Simulation summary

HgWO₄ [C2/c] by r²SCAN => high-frequency dielectric constant ε∞ (r2SCAN) 4.69
KLiS2O7 [P1] by HSE => calculated Eg^dir 7.15 eV
Ag2PSe3 [P312] by r2SCAN+D4 => volume per atom 23 Å^3/atom [experimental value: Ag2PSe3 (P212121): volume 22.54 Å³/atom (diffraction)]
TlAuS [Cmcm] by r2SCAN+rVV10 => density ρ 9.21 g/cm³, cohesive energy 3.35 eV per atom
Li₂PtSn [F4̄3m] by r²SCAN => density ρ 8.68 g/cm³, decomposition energy ΔEd (compound minus competing phases) -58 meV/atom, cohesive energy 3.71 eV per atom, total DOS at the Fermi energy 0.32 per eV per atom
Li₂AgAs [P6₃/mmc] by GGA-PBE => density ρ 4.70 g/cm³, decomposition energy ΔEd (compound minus competing phases) -7 meV/atom, cohesive energy 2.67 eV per atom, total DOS at the Fermi energy 0.06 per eV per atom
antiperovskite Fe₃RhN by GGA-PBE => net spin moment 1.8 μB per atom [experimental value: saturation moment per atom 1.66 μB (powder, saturation magnetisation)]
BaBe(BF₄)F₃ [P2₁], start: r²SCAN by GW (G₀W₀@r2SCAN) => calculated electronic band gap 12.9 eV
RbFePdF6 [R-3m] by r2SCAN+U => volume per atom 15 Å^3/atom
Sr₂Sb [I4/mmm] by r²SCAN => density ρ 4.35 g/cm³, cohesive energy 3.10 eV per atom, total DOS at the Fermi energy 0.28 per eV per atom
CsTl₄F₅ [I4̄] by GGA-PBE => density ρ 6.77 g/cm³, decomposition energy ΔEd (compound minus competing phases) 14 meV/atom, cohesive energy 3.35 eV per atom
Ir2SbAsTe2 [P21] by r²SCAN => volume per atom 21 Å^3/atom
AgCdF₄ [I4/mcm] by r²SCAN => density ρ 6.14 g/cm³, decomposition energy ΔEd (compound minus competing phases) -4 meV/atom, cohesive energy 3.16 eV per atom
CaAgP [P63/mmc] by HSE => net spin moment 0.0 μB per atom
CsCrF₃ [P4/mmm] by r2SCAN+U => volume per atom 16 Å^3/atom
Eu₂ON [P4/mmm] by HSE => density ρ 8.59 g/cm³